Computed values

MACE-MPA-0 (machine-learned potential) predicts that W4GeC3 (space group P-43m) has a bulk modulus of 107 GPa.

PET-OMAD-S (machine-learned potential) predicts that Li4AgCl5 (space group R-3m) has a bulk modulus of 36 GPa.

MACE-MPA-0 (machine-learned potential) gives PtTi2 (space group Fm-3m) a bulk modulus of 112 GPa.

PET-OMat-S (machine-learned potential) gives In3GaSb4 (space group R3m) a bulk modulus of 38 GPa.

MACE-MPA-0 (machine-learned potential) predicts that ordered PbZr0.5Hf0.5O3 (space group R3m) has a bulk modulus of 126 GPa.

PET-MAD-S 1.6+D3(BJ) (machine-learned potential) gives CuAu-I ordered In0.5Ga0.5As (space group P-4m2) a bulk modulus of 60 GPa.

PBEsol predicts that ordered Nb0.5Ta0.5C (space group P4/mmm) (in the ZrTaC2 lattice) has a bulk modulus of 248 GPa.

PET-MAD-S 1.6 (machine-learned potential) gives TaNbVN3 (space group P-6) a bulk modulus of 263 GPa.

MACE-MPA-0 (machine-learned potential) predicts that CoAl7 (space group Pmmm) has a bulk modulus of 97 GPa.

MACE-MPA-0 (machine-learned potential) predicts that CuCdZn2O4 (space group Pm) has a bulk modulus of 112 GPa.

PBEsol predicts that ordered Cd0.5Hg0.5Se0.5Te0.5 (space group P3m1) has a bulk modulus of 45 GPa.

PET-MAD-S 1.6 (machine-learned potential) predicts that ordered RuGe0.25Si0.75 (space group R3) has a bulk modulus of 159 GPa.

PET-MAD-S 1.6+D3(BJ) (machine-learned potential) gives RuAsP (space group Pmn21) a bulk modulus of 152 GPa.

EAM (force field) predicts that FePt (space group Pm-3m) (remark: not the ground state) has a bulk modulus of 246 GPa. When FePt (P4/mmm) is measured, the bulk modulus is 208.1 GPa (293 K, electromagnetic acoustic resonance).

PET-MAD-S 1.6 (machine-learned potential) gives Y3TlP4 (space group Pm-3m) a bulk modulus of 76 GPa.

PBEsol predicts that In2AuSb3 (space group Imm2) has a bulk modulus of 47 GPa.